DFT results

[DFT-PBEsol] Ir3SiGe (P2/c), 2 + 2 superlattice: density of states within about 0.4 eV of the Fermi level = 0.242 states/eV per atom
[DFT-PBEsol] cubic Nb₆AlSb (F4₁32, #210), 2:2 superlattice: density of states within about 0.4 eV of the Fermi level = 1.152 states/eV per atom
[DFT-r2SCAN] orthorhombic Ni₂BiSb (Amm2, #38): density of states within about 0.4 eV of the Fermi level = 0.557 states/eV per atom
[DFT-r2SCAN] orthorhombic InGaBiAs (Pmm2, #25), 3:3 superlattice: density of states within about 0.4 eV of the Fermi level = 0.084 states/eV per atom
[DFT-r2SCAN] tetragonal GeAs (I4mm, #107): density of states within about 0.4 eV of the Fermi level = 0.240 states/eV per atom
[DFT-PBEsol] Cu6InSn (P-6m2), 1 + 1 superlattice: density of states within about 0.4 eV of the Fermi level = 0.293 states/eV per atom
[DFT-PBEsol] trigonal ZnCoPd₆ (P3̄m1, #164), 2:2 superlattice: density of states within about 0.4 eV of the Fermi level = 1.145 states/eV per atom, spin polarisation near the Fermi level = -35.89 %, largest spin moment on one atom = 2.067 μB
[DFT-r2SCAN] trigonal CuAuNiSn₂ (P3m1, #156): density of states within about 0.4 eV of the Fermi level = 0.334 states/eV per atom
[WC] cubic TaCo₂Al (Fm3̄m, #225): density of states within about 0.4 eV of the Fermi level = 0.524 states/eV per atom, spin polarisation near the Fermi level = 3.23 %, largest spin moment on one atom = 0.969 μB [experiment: ordered moment 0.75 μB (for Co)]
[DFT-PBEsol] trigonal VMoC₂ (P3m1, #156), 4:4 superlattice: density of states within about 0.4 eV of the Fermi level = 0.604 states/eV per atom
[TASK] monoclinic Y₂Ni₂Cu₂ZnCd (Pm, #6), 1:1 superlattice: density of states within about 0.4 eV of the Fermi level = 0.515 states/eV per atom
[rMS-RPBEl] rhombohedral NaTmS₂ (R3̄m, #166): density of states within about 0.4 eV of the Fermi level = 0.802 states/eV per atom, spin polarisation near the Fermi level = -89.12 %, largest spin moment on one atom = 1.776 μB
[DFT-r2SCAN] tetragonal Co₄CuAg (P4/mmm, #123), 1:1 superlattice: density of states within about 0.4 eV of the Fermi level = 0.717 states/eV per atom, spin polarisation near the Fermi level = -64.72 %, largest spin moment on one atom = 1.890 μB
[SCAN+rVV10] Ni3Sn (P63/mmc) (remark: doubtful: the average over energy may be far from the value at the Fermi level itself, and can even change the other way): density of states within about 0.4 eV of the Fermi level = 0.790 states/eV per atom
[optB88-vdW] hexagonal Hf₂OsIn₃ (P6₃/mmc, #194): density of states within about 0.4 eV of the Fermi level = 0.675 states/eV per atom
[OFR2] trigonal Pt₂TeSeS₂ (P3m1, #156), 2:2 superlattice: density of states within about 0.4 eV of the Fermi level = 0.242 states/eV per atom